In the lab, Ni (Fm-3m) shows a bulk modulus of 186 GPa (300 K). With r2SCAN meta-GGA, we obtain for gamma-nickel a bulk elastic modulus of 219 GPa. With r²SCAN+U, we obtain for TiVO4 in P2/m a bulk elastic modulus of 173 GPa. With r²SCAN+rVV10, we obtain for Li4CuGa2SbS8 in P-42m, No. 111 a bulk elastic modulus of 51 GPa. With r2SCAN meta-GGA, we obtain for Sr2Ga in Pnma a bulk elastic modulus of 23 GPa. Calculations on ScMo(PO4)3 in R-3, No. 148 with r2SCAN meta-GGA yield a bulk elastic modulus of 54 GPa. Calculations on Na2(NH3)H2 in Cm, No. 8 with r²SCAN+rVV10 yield a bulk elastic modulus of 14 GPa. With r²SCAN+D4, we obtain for Li3Cu(C6H4O3N)4·4H2O in P1, No. 1 a bulk elastic modulus of 24 GPa. Calculations on PbSnF4 in P4/mmm with r2SCAN meta-GGA yield a bulk elastic modulus of 78 GPa. Calculations on TaMnGa4Al2 in P4/mmm, No. 123 with r2SCAN meta-GGA yield a bulk elastic modulus of 109 GPa. In the lab, Ga2O3 (β, C2/m) shows a bulk modulus of 185 GPa (Voigt average from measured single-crystal stiffnesses). Calculations on Ga2O3 (gallium(III) oxide) in P6_1, No. 169 with r2SCAN meta-GGA yield a bulk elastic modulus of 69 GPa. Calculations on Hf2GaAl in Amm2, No. 38 with r2SCAN meta-GGA yield a bulk elastic modulus of 128 GPa. Calculations on Ba3Fe2O5Br2 in I2_13, No. 199 with r²SCAN+U+rVV10 yield a bulk elastic modulus of 70 GPa. With r2SCAN meta-GGA, we obtain for Zr5As3O in P6_3/mcm, No. 193 a bulk elastic modulus of 154 GPa. With r2SCAN meta-GGA, we obtain for BeGe20Si10N40 in Pm, No. 6 a bulk elastic modulus of 209 GPa. With r2SCAN meta-GGA, we obtain for Ir2Zn2Al in I4/mmm, No. 139 a bulk elastic modulus of 202 GPa. Calculations on Zn11Fe6Sn6O32 in R32, No. 155 with r²SCAN+U yield a bulk elastic modulus of 158 GPa. With DFT (PBEsol), we obtain for Pt5AlSi in P4/mmm a bulk elastic modulus of 242 GPa. With r2SCAN meta-GGA, we obtain for Sr2LaTaO6 in P2_1/c, No. 14 a bulk elastic modulus of 134 GPa. Calculations on TiPt5Si in P4/mmm with r2SCAN meta-GGA yield a bulk elastic modulus of 247 GPa. With r2SCAN meta-GGA, we obtain for Si30BC28N in P3 a bulk elastic modulus of 224 GPa. Calculations on Zr2Fe3Ni in P-43m with r2SCAN meta-GGA yield a bulk elastic modulus of 136 GPa. With r2SCAN meta-GGA, we obtain for SnTc2Br6 in P3, No. 143 a bulk elastic modulus of 20 GPa. With r2SCAN meta-GGA, we obtain for Ti3Au2N2 in P-3m1, No. 164 a bulk elastic modulus of 187 GPa. With r²SCAN+rVV10, we obtain for SnSe2 in P2/m a bulk elastic modulus of 37 GPa. With r²SCAN+rVV10, we obtain for Ga2WN4 in R-3, No. 148 a bulk elastic modulus of 171 GPa. Calculations on Ti4Au8N3 in P-3m1, No. 164 with r2SCAN meta-GGA yield a bulk elastic modulus of 177 GPa. With r²SCAN+rVV10, we obtain for GdCuMg7Hg23Te32 in Cm, No. 8 a bulk elastic modulus of 42 GPa. Calculations on Ni(HF2)3 in P-1, No. 2 with r²SCAN+U yield a bulk elastic modulus of 11 GPa. With r2SCAN meta-GGA, we obtain for InGeF7 in P2_1, No. 4 a bulk elastic modulus of 53 GPa. With r2SCAN meta-GGA, we obtain for Sc3Hf2Sn3 in P6_3/mcm, No. 193 a bulk elastic modulus of 95 GPa. With r2SCAN meta-GGA, we obtain for MgBeSiC2 in P3m1, No. 156 a bulk elastic modulus of 167 GPa. In experiments on CdGa2Se4 (I-4), the bulk modulus is 41.5 GPa (experimental value quoted from Grzechnik et al.). With r²SCAN+rVV10, we obtain for CdGa2Se4 (cadmium gallium selenide) in R3, No. 146 a bulk elastic modulus of 36 GPa.